Calculated properties

Q: What does DFT (PBEsol) give for LaAl2Si2 (P-3m1)?
A: The volume is 21.3 Å³ per atom.

Task: estimate the DFT (PBEsol) result for VW3O8 (Imm2).
Answer: volume 10.8 Å³ per atom

Task: estimate the rVV10 result for CrFe5Zn2 (I4/mmm) (remark: doubtful).
Answer: volume 11.8 Å³ per atom

Q: What does r2SCAN meta-GGA give for Bi2O2Se (I4/mmm) (-0.8% uniaxial strain along [100])?
A: The volume is 18.6 Å³ per atom.
In experiments on unstrained Bi2O2Se (I4/mmm), the volume is 18.49 Å³/atom (diffraction).

Task: estimate the r²SCAN+rVV10 result for monoclinic C6H18SSi2 (C2/c, monoclinic) (at 2 GPa).
Answer: volume 8.4 Å³ per atom
Measurements on C6H18SSi2 (C2/c) at ambient pressure find a volume of 10.43 Å³/atom (100 K, diffraction).

Task: estimate the CHGNet 0.3.0 (machine-learned potential) result for trigonal CaRhO6Br (P312, trigonal) (+1.2% (0001) biaxial strain).
Answer: volume 13.3 Å³ per atom

Q: What does r2SCAN meta-GGA give for tetragonal La4O3 (I4/mmm, tetragonal) (-0.5% (001) biaxial strain)?
A: The volume is 19.7 Å³ per atom.

Task: estimate the HSE06 hybrid DFT result for orthorhombic La2CuN3 (Immm, orthorhombic) (+2.4% (100) biaxial strain).
Answer: volume 15.3 Å³ per atom

Q: What does r²SCAN+D3(BJ) give for C14H12O8S4 (P-1)?
A: The volume is 11.0 Å³ per atom.
Experiment gives C14H12O8S4 (P-1) a volume of 11.43 Å³/atom (100 K, diffraction).

Q: What does PET-OMat-S (machine-learned potential) give for monoclinic Cd2Hg3ZnSe6 (Cm, monoclinic) (at 4 GPa)?
A: The volume is 27.1 Å³ per atom.

Q: What does DFT-LDA give for trigonal GeSi4C (P3m1, trigonal)?
A: The volume is 15.9 Å³ per atom.

Task: estimate the r²SCAN+D3(BJ) result for monoclinic C7H8N4S (P2_1, monoclinic) (at 2 GPa) (remark: doubtful: the cell isn't fully relaxed).
Answer: volume 8.6 Å³ per atom
Experiment gives C7H8N4S (P21) at ambient pressure a volume of 10.49 Å³/atom (296 K, diffraction).

Q: What does DFT (PBEsol) give for tetragonal TiNbSn2As2 (P4mm, tetragonal) (+1.5% (001) biaxial strain)?
A: The volume is 19.8 Å³ per atom.

Task: estimate the r2SCAN meta-GGA result for tetragonal AlTaNi2 (P4/mmm, tetragonal).
Answer: volume 12.9 Å³ per atom

Task: estimate the EAM (force field) result for tetragonal TiNi5Cu2 (I4/mmm, tetragonal) (-0.8% (001) biaxial strain).
Answer: volume 11.7 Å³ per atom

Q: What does HSE06 hybrid DFT give for Hf5ZrAlAs2 (Amm2)?
A: The volume is 19.7 Å³ per atom.